DFT results

LaYN2 in P4/mmm by PBE -> computed electronic band gap 0.00 eV
ScAl3O6 in P-3m1, no. 164, -3% biaxial strain in (0001), no Poisson relaxation by GW (G0W0@PBE) -> computed electronic band gap 6.92 eV
wurtzite MgS in P6_3mc, no. 186 by PBE0@PBE -> computed electronic band gap 5.07 eV
FeCoB2 in P2_1/m, no. 11 by PW91 -> computed electronic band gap 0.00 eV
Ba2LaTaO6 in C2/m, no. 12 by PBEsol0 -> computed electronic band gap 5.75 eV
ψ-Au3In2, biaxial ε∥ = +1.2%, (0001) plane by PBE -> computed electronic band gap 0.00 eV
Ge2SbGaTe5 in P3m1, no. 156 by AM05 -> computed electronic band gap 0.00 eV
FeNiSSe in Pmm2 by LDA -> computed electronic band gap 0.00 eV
Cs2TeCl6 in Fm-3m, no. 225, under 1 GPa pressure by r2SCAN -> computed electronic band gap 2.77 eV; vs lab value: Cs2TeCl6 (Fm-3m) at ambient pressure: optical gap 2.51 eV (powder, optical absorption edge)
NaBiF6 in Fm-3m by HSE06 -> computed electronic band gap 4.97 eV
orthorhombic FeSe2, biaxial ε∥ = +1%, (010) plane by GW (G0W0@PBE) -> computed electronic band gap 0.54 eV; vs lab value: unstrained FeSe2 (orthorhombic, Pnnm): band gap 1.0 eV
Ge2Sb2S5, sheet by HSE06 -> computed electronic band gap 0.99 eV
1T-PtSe2 in P-3m1, no. 164, uniaxial strain ε = +1.2% along [1-100] by LDA -> computed electronic band gap 0.00 eV; vs lab value: PtSe2 (1T, P-3m1): band gap 0.62 eV (film, bilayer, scanning tunneling spectroscopy)
double perovskite LiLa2RuO6, biaxial ε∥ = -1.5%, (010) plane by HSE06@PBE -> computed electronic band gap 2.16 eV
BePbF4 in Pnma, no. 62, under 1 GPa pressure by HSE06@PBE -> computed electronic band gap 6.60 eV
W3MoS8, free-standing 2D crystal, uniaxially strained in-plane by +2%, normal to a shortest lattice vector, remaining dimensions unchanged by HSE06@PBE -> computed electronic band gap 2.26 eV
Sb2Te3 in R-3m, no. 166, biaxial ε∥ = -3%, (0001) plane by HSE06 -> computed electronic band gap 0.00 eV; vs lab value: unstrained Sb2Te3 (rhombohedral, R-3m): band gap 0.3 eV
Sc2GaAlO6 in P-6m2, no. 187, biaxial ε∥ = -3.6%, (0001) plane by PBEsol -> computed electronic band gap 3.33 eV
PtSSe, free-standing 2D crystal by LDA (VWN) -> computed electronic band gap 1.46 eV
HfZr3Cu2 in P2/m by r2SCAN -> computed electronic band gap 0.00 eV
Pb2HfSnO6 in P4mm, no. 99 by HSE06@PBE -> computed electronic band gap 3.53 eV
wurtzite GaP in P6_3mc, no. 186, uniaxial strain ε = -1% along [11-20] by GW (G0W0@PBE) -> computed electronic band gap 2.03 eV; vs lab value: GaP (P63mc): band gap 2.19 eV (nanostructure, film, 10 K, photoluminescence excitation)
NbBiCl in P3m1 by vdW-DF2 -> computed electronic band gap 0.00 eV
Pb2SnS2Se in P3m1 by LAK -> computed electronic band gap 0.69 eV
BaTiO2S in Pmm2, no. 25 by GW (G0W0@LDA) (remark: doubtful: the step to a band edge, which was taken from another method's bands, may not hold here) -> computed electronic band gap 3.04 eV
Sn2SSe2Te in P-3m1, no. 164 by PBE+D3(BJ) -> computed electronic band gap 0.00 eV
Ga2NP in P3m1, no. 156, biaxial ε∥ = -1%, (0001) plane by revPBE -> computed electronic band gap 0.00 eV
Sn3S4Se2 in Cm, no. 8, biaxial ε∥ = -1.5%, (001) plane by LDA -> computed electronic band gap 0.65 eV
InGaN2 in P-4m2 by r2SCANh -> computed electronic band gap 1.32 eV; vs lab value: In0.5Ga0.5N (alloy, wurtzite, P63mc): band gap 1.75 eV (film, 295 K, optical absorption)
LaYAl2O6 in I-42m by LDA -> computed electronic band gap 3.49 eV
PbZrBr6, free-standing 2D crystal, biaxial in-plane strain ε = +1.5% by LDA -> computed electronic band gap 2.65 eV
Al6As5Sb in P1, on the lattice of Ga6As5Sb by HSEsol -> computed electronic band gap 1.82 eV